Crystal, Symmetry, System, lab value, Functional, Result
shcherbinaite (V2O5), -, -, "optical gap 2.38 eV (orthorhombic layered (Pmmn), optical reflectance)", revTPSS, calculated band gap 1.80 eV
ZrTiO4(1 0 0) slab, "Pmma, No. 51", slab thickness = 3.9 Å, -, HSE06, electron affinity 3.60 eV